{"compound": "Fe2Pt3Ni3", "space_group": "P4mm", "system": "+1% biaxial strain in the (001) plane", "method": "DFT (PBEsol)", "a-axis lattice constant [Å]": 3.785, "lattice constant c [Å]": 7.067, "density ρ [g/cm³]": 14.32, "average nearest-neighbor distance ⟨dNN⟩ [Å]": 2.516, "shortest Pt–neighbor distance in the first coordination shell [Å]": 2.544, "first-shell Pt bond distance (max.) [Å]": 2.749}
{"compound": "orthorhombic AgSb₂Au", "space_group": "Cmmm", "system": "pressure: 3 GPa", "method": "DFT-LDA", "a-axis lattice constant [Å]": 3.054, "lattice parameter b [Å]": 5.535, "lattice constant c [Å]": 9.854, "density ρ [g/cm³]": 10.93, "average nearest-neighbor distance ⟨dNN⟩ [Å]": 2.893, "shortest Sb–neighbor distance in the first coordination shell [Å]": 2.888}
{"compound": "orthorhombic CrW₂CN₂", "space_group": "Amm2", "system": "uniaxial strain ∥ [100]: -0.5%", "method": "DFT (PBEsol)", "a-axis lattice constant [Å]": 2.748, "lattice parameter b [Å]": 2.831, "lattice constant c [Å]": 14.58, "density ρ [g/cm³]": 13.46, "average nearest-neighbor distance ⟨dNN⟩ [Å]": 2.120, "shortest C–neighbor distance in the first coordination shell [Å]": 2.155}
{"compound": "Mo3C2P", "space_group": "R32", "method": "DFT (PBE)", "a-axis lattice constant [Å]": 5.279, "lattice constant c [Å]": 8.843, "density ρ [g/cm³]": 8.003, "average nearest-neighbor distance ⟨dNN⟩ [Å]": 2.247, "shortest P–neighbor distance in the first coordination shell [Å]": 2.335, "first-shell P bond distance (max.) [Å]": 2.335}
{"compound": "orthorhombic NbV₃O₈", "space_group": "Immm", "method": "DFT (PBEsol)", "a-axis lattice constant [Å]": 5.774, "lattice parameter b [Å]": 6.495, "lattice constant c [Å]": 6.522, "density ρ [g/cm³]": 5.075, "average nearest-neighbor distance ⟨dNN⟩ [Å]": 1.934}
{"compound": "orthorhombic Ru₅Ni₃", "space_group": "Pmm2", "method": "DFT (PBEsol)", "a-axis lattice constant [Å]": 2.650, "lattice parameter b [Å]": 4.126, "lattice constant c [Å]": 9.052, "density ρ [g/cm³]": 11.43, "average nearest-neighbor distance ⟨dNN⟩ [Å]": 2.555, "shortest Ni–neighbor distance in the first coordination shell [Å]": 2.542}
{"compound": "monoclinic ordered In₀.₇₅Ga₀.₂₅P₀.₅As₀.₅", "space_group": "Cm", "system": "+2% (001) biaxial strain", "method": "DFT (PBE)", "a-axis lattice constant [Å]": 14.30, "lattice parameter b [Å]": 4.294, "lattice constant c [Å]": 7.203, "density ρ [g/cm³]": 4.789, "average nearest-neighbor distance ⟨dNN⟩ [Å]": 2.553, "shortest Ga–neighbor distance in the first coordination shell [Å]": 2.444}
{"compound": "cubic ordered Mo₀.₈₇₅W₀.₁₂₅", "space_group": "Im3̄m", "method": "DFT (PBEsol)", "a-axis lattice constant [Å]": 6.268, "density ρ [g/cm³]": 11.54, "average nearest-neighbor distance ⟨dNN⟩ [Å]": 2.714, "shortest Mo–neighbor distance in the first coordination shell [Å]": 2.714, "first-shell Mo bond distance (max.) [Å]": 2.714}
{"compound": "Mo₆InSe₈ Chevrel phase", "system": "-1% (0001) biaxial strain", "method": "DFT (PBEsol)", "a-axis lattice constant [Å]": 9.336, "lattice constant c [Å]": 12.00, "density ρ [g/cm³]": 7.274, "average nearest-neighbor distance ⟨dNN⟩ [Å]": 2.548, "shortest Se–neighbor distance in the first coordination shell [Å]": 2.498, "first-shell Se bond distance (max.) [Å]": 2.681}
{"compound": "B2 HfRu", "space_group": "Pm3̄m", "method": "DFT (PBE)", "a-axis lattice constant [Å]": 3.242, "density ρ [g/cm³]": 13.62, "average nearest-neighbor distance ⟨dNN⟩ [Å]": 2.808, "measured": "a = 3.225 Å (diffraction)"}
{"compound": "cubic indium", "space_group": "Im3̄m", "method": "DFT (PBEsol)", "a-axis lattice constant [Å]": 3.722, "density ρ [g/cm³]": 7.394, "average nearest-neighbor distance ⟨dNN⟩ [Å]": 3.224, "measured": "In (A6, I4/mmm): density 7.31 g/cm³ (298 K)"}
{"compound": "rhombohedral SnSi₄CGe₄", "space_group": "R3m", "system": "pressure: 4 GPa", "method": "DFT (PBEsol)", "a-axis lattice constant [Å]": 3.768, "lattice constant c [Å]": 47.24, "density ρ [g/cm³]": 4.577, "average nearest-neighbor distance ⟨dNN⟩ [Å]": 2.286, "shortest Si–neighbor distance in the first coordination shell [Å]": 2.218, "first-shell Si bond distance (max.) [Å]": 2.361}
{"compound": "orthorhombic AlB₇P₈", "space_group": "Imm2", "method": "PBE+D3(BJ)", "a-axis lattice constant [Å]": 3.270, "lattice parameter b [Å]": 27.38, "lattice constant c [Å]": 5.763, "density ρ [g/cm³]": 2.256, "average nearest-neighbor distance ⟨dNN⟩ [Å]": 1.881, "shortest Al–neighbor distance in the first coordination shell [Å]": 2.064}
{"compound": "Sc4In2AlN7", "space_group": "R3m", "system": "-0.75% uniaxial strain along [0001]", "method": "DFT (PBE)", "a-axis lattice constant [Å]": 3.208, "lattice constant c [Å]": 54.11, "density ρ [g/cm³]": 5.522, "average nearest-neighbor distance ⟨dNN⟩ [Å]": 2.233, "shortest Al–neighbor distance in the first coordination shell [Å]": 2.148, "first-shell Al bond distance (max.) [Å]": 2.166}
{"compound": "tetragonal GdAgMnO₄", "space_group": "P4/nmm", "method": "PBE+U", "a-axis lattice constant [Å]": 3.701, "lattice constant c [Å]": 12.93}
{"compound": "HfVSe₂Te₂", "system": "nanosheet, uniaxial strain of +1% parallel to the shortest primitive vector", "method": "DFT (PBE)", "a-axis lattice constant [Å]": 3.734, "lattice parameter b [Å]": 6.362, "average nearest-neighbor distance ⟨dNN⟩ [Å]": 2.640, "out-of-plane distance between the outermost atoms [Å]": 3.406, "shortest Hf–neighbor distance in the first coordination shell [Å]": 2.613, "first-shell Hf bond distance (max.) [Å]": 2.914}